- silicon(IV) oxide [P1, #1]: non-SCC DFTB (tight binding) volume 16.2 Å³/atom; vs experimental value: volume = 14.74 Å³/atom (diffraction)
- fluorite-type PtSn2: DFT (PBE) volume 23.9 Å³/atom; vs experimental value: volume = 22.19 Å³/atom (diffraction)